Computed values

- ScGa2Al3N6 (space group P3m1): r²SCAN bulk elastic modulus 191 GPa
- rhombohedral bismuth oxyfluoride (space group R-3m), (0001) biaxial strain, ε∥ = -3.6%, ε⊥ = 0: GGA-PBEsol E(ε) − E(0) 34.28 meV atom⁻¹, avg. in-plane stress (+ = tension) -10.37 GPa
- monoclinic Ga3AlPAs3 (space group Cm), +0.8% isotropic strain within the (010) plane: r²SCAN distance from As to its farthest first-shell neighbor 2.484 Å, out-of-plane strain normal to (010) -0.410 %
- cubic AgMnF3 (space group Pm-3m): r²SCAN (remark: not the ground state) magnetic moment 0.00 Bohr magnetons per atom
- Mo2S3Te, 2D sheet, under an in-plane biaxial strain of +3%: r²SCAN effective mass of electrons 0.41 m₀
- trigonal HgZnSSe (space group P3m1), -3.6% isotropic strain within the (10-10) plane: Stillinger-Weber (force field) atomic volume 23.0 Å³ per atom
- orthorhombic Sc3AlN4 (space group Cmmm): GGA-PBEsol unit-cell parameter a 6.176 Å, cell parameter along the b axis 8.805 Å, cell parameter along the c axis 3.099 Å, calculated density 4.294 g/cm^3, mean NN distance 2.168 Å
- monoclinic Al2TaNbO8 (space group Cm), +2% isotropic strain within the (010) plane: GGA-PBE unit-cell parameter a 12.50 Å, cell parameter along the b axis 3.752 Å, cell parameter along the c axis 6.654 Å, calculated density 5.091 g/cm^3, mean NN distance 1.885 Å, min. O–1NN distance 1.808 Å
- cubic NbRu2Ti (space group Fm-3m): LDA (remark: doubtful) electronic density of states near the Fermi level (within about 0.2 eV) 0.840 states/eV per atom
- bromellite (beryllium oxide), +2.4% isotropic strain within the (10-10) plane: GGA-PBEsol computed minimum direct band gap 6.967 eV; vs expt.: unstrained BeO (bromellite, P63mc): band gap = 10.2 eV
- monoclinic In3AlAs4 (space group Cm), -1% isotropic strain within the (001) plane: GGA-PBEsol distance from In to its farthest first-shell neighbor 2.652 Å, out-of-plane strain normal to (001) 0.927 %
- tetragonal Ca2ZnN2 (space group I4/mmm): LDA (remark: doubtful: it includes the strain energy of another functional's geometry) formation energy -1.00 eV per atom; vs expt.: formation enthalpy = -379 kJ/mol, or -0.785 eV/atom (298 K, calorimetry)
- high-temperature cubic Ni3Sn: LAK electronic density of states near the Fermi level (within about 0.2 eV) 0.664 states/eV per atom, average electron speed at the Fermi level 4.939 10⁵ m/s
- ilmenite-type sodium niobate, +1% [11-20] uniaxial strain: HSE06@PBE computed minimum direct band gap 5.988 eV; vs expt.: unstrained NaNbO3 (Pbcm): smallest direct gap = 4.45 eV (295 K, spectroscopic ellipsometry)
- bct silicon (space group I4/mmm): GGA-PBEsol bulk elastic modulus 84 GPa; vs expt.: Si (diamond, Fd-3m): bulk modulus = 99 GPa
- half-Heusler TiNiSi, -3.6% isotropic strain within the (110) plane: rev-vdW-DF2 atomic volume 13.6 Å³ per atom; vs expt.: unstrained TiNiSi (Pnma): volume = 13.19 Å³/atom (diffraction)
- tetragonal barium titanate: GGA-PBEsol (remark: without LO-TO splitting) highest optical phonon frequency at Γ 514 cm-1; vs expt.: highest zone-centre phonon = 520 cm⁻¹ (tetragonal perovskite, powder, 300 K, Raman spectroscopy)
- orthorhombic TaWN2 (space group Pmm2), +3% isotropic strain within the (010) plane: r²SCAN (remark: without LO-TO splitting) highest optical phonon frequency at Γ 560 cm-1
- ZrTiN2O (space group Cc), -3% biaxial strain in the (001) plane: r²SCAN computed minimum direct band gap 2.269 eV
- rosiaite-type strontium metaantimonate, +1.5% isotropic strain within the (0001) plane: HSE06@PBE computed minimum direct band gap 4.359 eV
- trigonal TiWCN (space group P3m1), -1% [0001] uniaxial strain: LDA electronic density of states near the Fermi level (within about 0.2 eV) 0.532 states/eV per atom, average electron speed at the Fermi level 2.420 10⁵ m/s, maximum atom-resolved spin moment 0.000 μ_B, E(ε) − E(0) 2.487 meV atom⁻¹, σ (uniaxial, tension positive) -8.564 GPa
- orthorhombic TeSe (space group Imma): GGA-PBEsol calculated density 6.452 g/cm^3, mean NN distance 2.875 Å, unit-cell parameter a 5.868 Å, cell parameter along the b axis 8.339 Å, cell parameter along the c axis 8.692 Å
- BaSr3F8 (space group R-3m), -1% biaxial strain in the (0001) plane: GGA-PBEsol (remark: doubtful) hole effective mass mh* harmonically averaged over directions 2.801 m₀
- PtIr2NiSi4 (space group Pm): GGA-PBE electronic density of states near the Fermi level (within about 0.2 eV) 0.197 states/eV per atom